Computed values

Ta3S4 (C2/m) by DFT (PBE) => cell volume per atom 17.5 Å³/atom
indium monotelluride (P-6m2) by SevenNet-0+D3(BJ) (machine-learned potential) => cell volume per atom 35.4 Å³/atom [expt.: InTe (Fm-3m): volume = 29.22 Å³/atom (diffraction)]
Li2Ag5 (C2/m) by DFT (PBE) => cell volume per atom 17.0 Å³/atom
Ge3Si3N8 (R-3m) by DFT (PBEsol) => cell volume per atom 9.1 Å³/atom
magnesium metasilicate (C2/m) by MACE-MPA-0 (machine-learned potential) => cell volume per atom 10.4 Å³/atom [expt.: MgSiO3 (Pbca): volume = 10.41 Å³/atom (diffraction)]
TaSnTe4 (P2/m) by rVV10 => cell volume per atom 31.9 Å³/atom
GaAl2N3 (Cm) by DFT (PBEsol) => cell volume per atom 10.8 Å³/atom
Ga12Te9SeS2 (P31m) by PBE+D3(BJ) => cell volume per atom 28.1 Å³/atom
anatase HfO2 (I41/amd) by MACE-MPA-0+D3(BJ) (machine-learned potential) => cell volume per atom 14.1 Å³/atom [expt.: HfO2 (P21/c): volume = 11.53 Å³/atom (diffraction)]
MoGaAs (I4mm) by DFT (PBEsol) => cell volume per atom 15.0 Å³/atom
Be2CdZnTe3Se (Cm) by PET-MAD-S 1.6 (machine-learned potential) => cell volume per atom 25.3 Å³/atom
ordered Mg0.4Cd0.2Hg0.4S0.4Te0.6 (Cm) by DFT (LDA) => cell volume per atom 28.6 Å³/atom